Calculated properties

DFT-r2SCAN predicts that YIr2Si2 in #129 has an atomic volume of 16.6 Å³ per atom. In the lab, YIr2Si2 (P4/nmm) shows a volume of 16.12 Å³/atom (293 K, diffraction).
DFT-r2SCAN predicts that MoPt2-type VPt2 in Immm has an atomic volume of 14.6 Å³ per atom. As measured, it has a volume of 14.39 Å³/atom (diffraction).
DFT-r2SCAN predicts that Zr2Ni2Si3 in #12 has an atomic volume of 15.2 Å³ per atom.
DFT-r2SCAN predicts that PbRe2O6 in R-3m has an atomic volume of 13.0 Å³ per atom.
DFT-r2SCAN predicts that Sr2PdSn6 in #64 has an atomic volume of 28.6 Å³ per atom.
DFT-r2SCAN predicts that SrNi4Sn2 in I4/mcm has an atomic volume of 16.9 Å³ per atom.
r2SCAN+rVV10 predicts that Al2BiSb in #122 has an atomic volume of 30.5 Å³ per atom.
r2SCAN+rVV10 predicts that CdPo in #216 has an atomic volume of 37.7 Å³ per atom. When it is measured, the volume is 37.01 Å³/atom (diffraction).